Crystal	Symmetry	System	lab value	Theory	Remark	Result
AuCo2In3Ni4	Pm	+1.5% biaxial strain parallel to (001), zero out-of-plane strain	-	GGA-PBEsol	-	density of states within about 0.2 eV of the Fermi energy 1.091 states/eV per atom; near-E_F spin polarization -54.59 %; largest atomic spin magnetic moment 1.894 Bohr magnetons; E_strain 5.824 meV atom⁻¹; half-trace of the in-plane stress tensor (compression negative) 3.976 GPa
HfPt3S4Se4	P3m1	1 GPa	-	rev-vdW-DF2	-	V/N 20 Å³ per atom
MgPb4S5	R-3m	-	-	PET-MAD-S 1.6 (machine-learned potential)	-	incompressibility 59 GPa
Co5Sb5V4	I-4	+1% isotropic strain within the (100) plane	-	HSE06	-	calculated E_g 1.3 eV
BiCu2Te4Y	P2/m	-	-	GW (G₀W₀@HSE06)	-	strong-absorption edge at α = 10 × 10⁴ cm⁻¹ 2.285 eV; optical reflectance for 589 nm light 40.22 %; n at 589 nm 4.463; extinction coefficient at 589 nm 0.144; n at 193 nm 1.454; extinction coefficient at 193 nm 1.965
α-SnO	P4/nmm	+1.2% uniaxial strain along [110]	unstrained SnO (romarchite, P4/nmm): a = 3.79, c = 4.83 Å; unstrained SnO (tetragonal, P4/nmm): density = 6.446 g/cm³ (273 K)	r2SCAN+D3(BJ)	-	cell parameter a 3.818 angstrom; c lattice constant 4.766 angstrom; mass density 6.440 g cm⁻³; mean nearest-neighbour distance 2.222 angstrom; shortest O–neighbor distance in the first coordination shell 2.222 angstrom; longest O bond length in the first coordination shell 2.222 angstrom
TiRh3	Pm-3m	-	a = 3.821 Å (AuCu3 type), density = 10.51 g/cm³	r²SCAN	-	cell parameter a 3.825 angstrom; mass density 10.58 g cm⁻³; mean nearest-neighbour distance 2.705 angstrom; shortest Rh–neighbor distance in the first coordination shell 2.705 angstrom; longest Rh bond length in the first coordination shell 2.705 angstrom
zinc-blende strontium monoxide	F-43m	-	SrO (Fm-3m): volume = 17.01 Å³/atom (diffraction)	GGA-PBEsol	-	V/N 21 Å³ per atom
Ag2Ge2Sm	I4/mmm	-1% isotropic strain within the (001) plane	-	r²SCAN	-	V/N 20 Å³ per atom
AlInS2Se	Cmc21	-1.5% isotropic strain within the (010) plane	-	HSE06+D3	-	longest Al bond length in the first coordination shell 2.382 angstrom; (010) out-of-plane strain 1.329 %
VSnNbS6	Cm	-	-	HSE06+D3(BJ)	-	net magnetic moment μ 0.2 μB per atom
Al3Co2Cu	I4/mmm	+2.25% shear, axes [100] and [001]	-	r²SCAN	-	mean nearest-neighbour distance 2.434 angstrom; shortest Al–neighbor distance in the first coordination shell 2.409 angstrom; longest Al bond length in the first coordination shell 2.970 angstrom
Ni7V	P-6m2	at the lattice parameters of HfNi7	-	HSE06	-	net magnetic moment μ 0.8 μB per atom
Ni4Pd5	C2/m	-	-	PBEsol+DMFT	-	long-time d-shell moment in the paramagnet (maximum over sites) 0.661 Bohr magnetons; largest unscreened (instantaneous) d-shell local moment 1.052 Bohr magnetons; m*/m_band 2.467
Cl2NbSe2	-	2D slab, +2% in-plane uniaxial strain perpendicular to the shortest lattice vector, other dimensions fixed	-	GGA-PBEsol	-	calculated minimum direct band gap 0.958 eV
CdS2Se3Zn4	R3m	+1.2% isotropic strain within the (0001) plane	-	r²SCAN	-	V/N 23 Å³ per atom
LaScP2	R-3m	-	-	MACE-MPA-0 (machine-learned potential)	-	ΔH_f -1.5 eV/atom
La2Nb2O9Si	C2/m	-	-	SevenNet-0 (machine-learned potential)	-	ΔH_f -3.0 eV/atom
CoNbRu3Ti3	Amm2	-	-	r²SCAN	-	net magnetic moment μ 0.2 μB per atom
Fe3Mn2Pd3	R-3m	-	-	PET-OMat-S (machine-learned potential)	not the ground state	arithmetic mean of the Voigt and Reuss shear moduli 49.83 GPa; Young's modulus (Voigt–Reuss–Hill average) 131.3 GPa; elastic stiffness constant C11 202.8 GPa; elastic stiffness constant C12 88.00 GPa; elastic stiffness constant C13 58.38 GPa; elastic stiffness constant C33 262.6 GPa
RhCo3N	Pm-3m	-	-	r²SCAN	-	net magnetic moment μ 1.3 μB per atom
Nb2NiTaW4	C2/m	-	-	PET-OMat-S (machine-learned potential)	-	arithmetic mean of the Voigt and Reuss shear moduli 75.19 GPa; Young's modulus (Voigt–Reuss–Hill average) 203.6 GPa; isotropic Poisson ratio (VRH) 0.354; polycrystalline longitudinal sound velocity 4.749 km s⁻¹; shear sound speed (polycrystalline) 2.259 km s⁻¹; Debye characteristic temperature from elastic data 298.1 K
chalcopyrite CuGaS2	I-42d	-	-	LDA	-	ΔH_f -0.7 eV/atom
CdCsF6NiRb	F-43m	in the ferromagnetic phase	-	HSE06	-	largest atomic spin magnetic moment 1.804 Bohr magnetons